Crystal & Symmetry & Case & Method & Remark & Result & measured \\
\hline
zinc-blende GaP & F-43m & - & GGA-PBE & - & orientationally averaged effective hole mass (harmonic average) 0.198 m0 & hole mass = 0.5 m_e (zincblende, 300 K) \\
trigonal FeCoSi & P-3m1, #164 & - & GGA-PBE & - & unit-cell parameter a 3.945 Å; lattice constant c 4.867 Å; mass density 7.231 g/cm3; average nearest-neighbor distance 2.400 Å; shortest Si–X distance (X in the first shell) 2.383 Å; first-shell Si bond distance (max.) 2.877 Å & - \\
thortveitite-type Ca$_2$As$_2$O$_7$ & - & - & PBE+D3(BJ) & - & calculated E$_g$^dir 3.477 eV & - \\
monoclinic LuScSi$_2$O$_7$ & C2, #5 & -2.25% [100] uniaxial strain, lateral dimensions fixed & GGA-PBE & - & σ$_{uniaxial}$ (tensile > 0) -6.904 GPa & - \\
Ti3CN2 & C2/m & C2/m order & GFN1-xTB (tight binding) & - & isotropic shear modulus μ (Hill approximation) 116.3 GPa; Young's modulus (Voigt–Reuss–Hill average) 301.4 GPa; Γ-point frequency of the computational cell's topmost phonon branch 553.3 cm^-1; energy relative to the C2/c ordering 2.522 meV per atom; ν$_H$ 0.296; polycrystalline P-wave velocity 8.625 km/s & - \\
wurtzite CdSe & - & -0.8% equibiaxial strain in (11-20) & GGA-PBEsol & - & cell volume per atom 28.1 Å³/atom & unstrained CdSe (P63mc): volume = 28.05 Å³/atom (diffraction) \\
rhombohedral Zr$_3$NbC$_4$ & R-3m, #166 & under uniaxial strain of +2.4% in the [1-100] direction & GGA-PBE & - & cell volume per atom 12.7 Å³/atom & - \\
trigonal CdHgTe$_2$ & P3m1, #156 & under uniaxial strain of +0.5% in the [11-20] direction & GGA-PBE & - & lowest ω$_{opt}$(Γ) (< 0 if imaginary) 20.50 cm^-1 & - \\
tetragonal ZrVN$_2$ & P4/mmm, #123 & under uniaxial strain of +2.25% in the [110] direction & GGA-PBEsol & - & cell volume per atom 10.5 Å³/atom & - \\
orthorhombic MgTiGeO$_5$ & Amm2, #38 & -1.2% equibiaxial strain in (010) & r2SCAN+rVV10 & - & m$_e$* 1.15 m0 & - \\
rhombohedral Cu$_2$Al$_3$ & R-3m, #166 & - & GGA-PBEsol & - & cell volume per atom 13.9 Å³/atom & - \\
orthorhombic ReMoO$_6$ & Pmm2, #25 & - & GGA-PBEsol & - & calculated electronic band gap 0.00 eV & - \\
GeBi$_2$Te$_4$ & - & sheet, in-plane uniaxial ε = -1.6%, ⊥ shortest lattice translation & PW91 & - & orientationally averaged effective hole mass (harmonic average) 0.721 m0 & - \\
orthorhombic HfTi$_4$C$_2$N$_3$ & Imm2, #44 & -2% equibiaxial strain in (001) & PET-OMat-S (machine-learned potential) & - & E$_{strain}$ 14.83 meV per atom; half-trace of the in-plane stress tensor (compression negative) -11.82 GPa & - \\
NaLaCu10 & P6/mmm & - & GGA-PBEsol & - & cell volume per atom 14.6 Å³/atom & - \\
hexagonal GaS & P6$_3$mc, #186 & - & PBE+D3(BJ) & without LO-TO splitting & highest-frequency Γ mode without LO–TO splitting 358 cm^-1 & GaS (layered hexagonal, P63/mmc): highest zone-centre phonon = 359 cm⁻¹ (Raman spectroscopy) \\
monoclinic InGaN$_2$ & Cm, #8 & under uniaxial strain of -0.5% in the [001] direction & GGA-PBEsol & - & cell volume per atom 13.3 Å³/atom & - \\
CdTe & P63/mmc & - & DFT-LDA & - & bulk modulus 64 GPa & CdTe (cubic, F-43m): bulk modulus = 42.4 GPa (298 K) \\
LuCo3Pt2Sb & R-3m & - & GGA-PBE & - & unit-cell parameter a 4.976 Å; lattice constant c 30.64 Å & - \\
monoclinic Ga$_2$PAs & Cm, #8 & under uniaxial strain of +3% in the [100] direction & GFN1-xTB (tight binding) & - & cell volume per atom 23.5 Å³/atom & - \\
Ge2ZrTiO6 & Pmm2 & - & GGA-PBEsol & - & m$_e$* 0.44 m0 & - \\
tetragonal Sr$_3$ZrTi$_2$O$_9$ & P4/mmm, #123 & - & rigid-ion Morse (force field) & - & C44 99.68 GPa & - \\
CsTlCl3 & Fm-3m & +2% uniaxial strain along [111], other dimensions held & PET-OMAD-S (machine-learned potential) & - & E$_{strain}$ 0.787 meV per atom; σ$_{uniaxial}$ (tensile > 0) 0.311 GPa & - \\
aragonite-type PbCO$_3$ & - & +2% equibiaxial strain in (001) & GGA-PBE & - & cell volume per atom 14.4 Å³/atom & unstrained PbCO3 (Pnma): volume = 13.50 Å³/atom (diffraction) \\